First-principles data

Compound; Symmetry; Case; Functional; Remark; Ionization energy [eV]; lab value
In2AlAs3; I-4m2; (1 0 0) face, 8.5 Å film; GGA-PBEsol; -; 5.02; -
wurtzite GaAs; P63mc; (11-20) surface, 12.0 Å film; HSE06@PBE; -; 5.36; GaAs (phase not stated): ionisation energy 5.47 eV (photothreshold)
Bi3SbTe6; Cm; isolated sheet, 1 layer; r2SCAN+D4; -; 5.43; -
MgO; -; (001)-cut slab, about 8 Å thick; LDA; -; 5.53; -
δ-GaSe; P63mc; sheet, 1 layer; PBE+D4; -; 5.93; GaSe (P-6m2): ionisation energy 5.4 eV (ultraviolet photoemission in ultrahigh vacuum)
wurtzite GaN; P63mc; (10-10) surface, 8.3 Å film; HSE06@PBE; -; 6.52; "GaN (P63mc): ionisation energy 7.5 eV (p-type; sum of electron affinity and band gap)"
WSTe; R3m; sheet, 2 layers; LDA; doubtful; 3.22; -
α-cristobalite SiO2; P41212; (1 0 0) face, 5.0 Å film; r²SCAN; -; 9.00; SiO2 (amorphous): ionisation energy 9.4 eV
2H-WTe2; -; isolated sheet, 2 layers; optB88-vdW; -; 4.67; -
ScAgP2S6; P-31c; isolated sheet, 2 layers; rev-vdW-DF2; -; 6.38; -
ZnI2; P42/nmc; isolated sheet, 3 layers; LDA; -; 5.98; -
ordered Cd0.5Zn0.5S; -; (11-20)-cut slab, about 8 Å thick (on the ordered crystal's own axes), with Te for the outermost S; GGA-PBEsol; -; 5.83; -